{"formula": "Na6OTe2", "sg": "P-3m1, #164", "case": "(10-10)-oriented surface, 5.9 Å thick film", "xc": "HSE", "computed smallest direct gap [eV]": 1.567}
{"formula": "YNi3Si3 (yttrium nickel silicide)", "sg": "I4/mmm, #139", "case": "Au substitutional on Ni (5-fold site), 1/12 substitution", "xc": "r²SCAN", "substitution energy [eV]": 1.07}
{"formula": "ramsdellite-type TiO2", "case": "P substitutional on Ti, 1/8 substitution", "xc": "HSE", "computed widest gap near the Fermi level [eV]": 2.103, "computed gap between filled and empty levels [eV]": 1.600, "net spin moment of the cell [μB]": 1, "largest spin moment on one atom [μB]": 0.667, "lab value": "undoped TiO2 (phase not stated): band gap = 3.05 eV (at T above 800 K)"}
{"formula": "Cr2As (chromium arsenide)", "sg": "P4/nmm, #129", "case": "(001)-oriented surface, 12.4 Å thick film", "xc": "LDA", "density of states within about 0.2 eV of the Fermi level [states/eV per atom]": 0.853, "spin polarisation near the Fermi level [%]": 5.46, "largest spin moment on one atom [μB]": 1.622}
{"formula": "Ba2TiO4 (barium titanium oxide)", "sg": "P21/c, #14", "case": "Bi substitutional on Ba (8-fold site), 1/8 substitution", "xc": "HSE", "substitution energy [eV]": 5.84}
{"formula": "intermetallic BaAu2Sn2", "sg": "P4/nmm, #129", "case": "(100)-oriented surface, 7.1 Å thick film", "xc": "GGA-PBEsol", "work function [eV]": 3.82}
{"formula": "Ti5Ni7", "sg": "P-3m1", "case": "(10-10) surface, 12.4 Å film", "xc": "HSE", "work function [eV]": 4.00}
{"formula": "Ni5Zn4In", "sg": "P4/mmm", "xc": "GGA-PBEsol", "density of states within about 0.4 eV of the Fermi level [states/eV per atom]": 0.486}
{"formula": "TiNiAl2", "sg": "P4/mmm", "case": "(110) surface, 10.0 Å film", "xc": "GGA-PBEsol", "mean distance to the nearest neighbour [Å]": 2.511, "distance between the film's outermost nuclei [Å]": 8.070, "shortest distance between two atoms [Å]": 2.382}
{"formula": "Ga3AlIn6P2As8", "sg": "C2, #5", "xc": "MACE-MPA-0 (machine-learned potential)", "volume [Å³ per atom]": 26.6}
{"formula": "intermetallic MgV5Ru6", "sg": "Immm, #71", "xc": "GGA-PBEsol", "volume [Å³ per atom]": 13.2}
{"formula": "La4SnSe3", "sg": "I4/mmm", "case": "(100) surface, 12.3 Å film", "xc": "r²SCAN", "work function [eV]": 2.74}
{"formula": "intermetallic YbPdTl", "sg": "P31m, #157", "case": "Hf substitutional on Yb, 1/9 substitution", "xc": "PET-OMat-S (machine-learned potential)", "substitution energy [eV]": 1.06}
{"formula": "KMnCl3 (potassium manganese chloride)", "sg": "P4/mbm, #127", "xc": "HSE06+SOC", "remark": "not the ground state", "computed band gap [eV]": 3.93}
{"formula": "intermetallic Mg2RhAu", "sg": "Fm-3m, #225", "case": "neutral Au-site vacancy, simulation box of 32 atoms", "xc": "GGA-PBEsol", "density of states within about 0.4 eV of the Fermi level [states/eV per atom]": 0.379}
{"formula": "chalcopyrite-type ZnGeP2", "xc": "HSE", "volume [Å³ per atom]": 20.1, "lab value": "volume = 20.05 Å³/atom (diffraction)"}
{"formula": "Sc2Ti2Sn2N (scandium titanium tin nitride)", "sg": "I4/mmm, #139", "case": "(001)-oriented surface, 22.1 Å thick film", "xc": "GGA-PBEsol", "density of states within about 0.2 eV of the Fermi level [states/eV per atom]": 0.714}
{"formula": "MnBa3Sb2O9", "sg": "P-3m1, #164", "xc": "PBEsol+DMFT", "largest lasting moment of a d shell in the paramagnet [μB]": 4.760, "largest instantaneous moment of a d shell [μB]": 4.786}
{"formula": "GaAl5", "sg": "P-3m1", "case": "neutral Al-on-Ga antisite, 24-atom cell, Ga-rich", "xc": "SCAN", "remark": "doubtful: it includes the strain energy of another functional's geometry", "formation energy [eV]": -0.19}
{"formula": "intermetallic Ti3W3Al2", "sg": "R32, #155", "case": "(10-10)-oriented surface, 4.1 Å thick film", "xc": "optB88-vdW", "remark": "doubtful: it includes the strain energy of another functional's geometry", "surface energy [J/m²]": 2.20}
{"formula": "WC-type MoC", "case": "Co substitutional on Mo, 1/18 substitution", "xc": "LDA", "density of states within about 0.4 eV of the Fermi level [states/eV per atom]": 0.294}
{"formula": "Pu2SOF2", "sg": "P-4m2, #115", "xc": "PBEsol+U", "magnetic moment [μB per atom]": 1.67}
{"formula": "Rb2NaMnH6 (rubidium sodium manganese hydride)", "sg": "P-3m1, #164", "case": "(11-20)-oriented surface, 8.9 Å thick film", "xc": "HSE", "remark": "doubtful: two programs disagree under PBEsol", "largest spin moment on one atom [μB]": 1.774}
{"formula": "IrAlF6 (iridium aluminum fluoride)", "sg": "R-3, #148", "case": "(10-10)-oriented surface, 7.1 Å thick film", "xc": "HSE", "computed band gap [eV]": 2.26}
{"formula": "Mn3Ge", "sg": "P63/mmc", "case": "Si substituting for Ge, 1 in 6", "xc": "GGA-PBEsol", "lattice constant a [Å]": 5.070, "lattice constant c [Å]": 4.095, "mean distance from the doped site to its 12 nearest neighbours [Å]": 2.519, "change in volume per atom [%]": -0.778}
{"formula": "intermetallic Ti2NbIn", "sg": "Fm-3m, #225", "case": "Zn substitutional on In, 1/8 substitution", "xc": "PET-OMat-S (machine-learned potential)", "substitution energy [eV]": 0.26}
{"formula": "IrCu2", "sg": "P-3m1", "xc": "r²SCAN", "lattice constant a [Å]": 2.642, "lattice constant c [Å]": 6.307, "density [g/cm³]": 13.90, "mean distance to the nearest neighbour [Å]": 2.553, "shortest distance between two atoms [Å]": 2.508}
{"formula": "Co5Pt2", "sg": "C2/m", "case": "(001) surface, 17.1 Å film", "xc": "GGA-PBEsol", "density of states within about 0.2 eV of the Fermi level [states/eV per atom]": 1.116, "spin polarisation near the Fermi level [%]": -70.44, "largest spin moment on one atom [μB]": 2.028}
{"formula": "intermetallic TiRh2Al3", "sg": "P4/mmm, #123", "case": "(110)-oriented surface, 6.2 Å thick film", "xc": "HSE", "remark": "doubtful: it includes the strain energy of another functional's geometry", "surface energy [J/m²]": 2.04}
{"formula": "Sn2Ge2SSe7", "sg": "P1, #1", "xc": "r²SCAN+D3(BJ)", "lattice constant a [Å]": 3.691, "lattice constant b [Å]": 6.403, "lattice constant c [Å]": 12.85}
{"formula": "PbSrSTe", "sg": "R3m, #160", "xc": "HSE", "lattice constant a [Å]": 4.456, "lattice constant c [Å]": 22.02, "density [g/cm³]": 5.981, "mean distance to the nearest neighbour [Å]": 3.072, "mean distance from Te to its 6 nearest neighbours [Å]": 3.273}
{"formula": "BiCuO2 (bismuth copper oxide)", "sg": "C2/m, #12", "xc": "r²SCAN", "computed band gap [eV]": 0.76}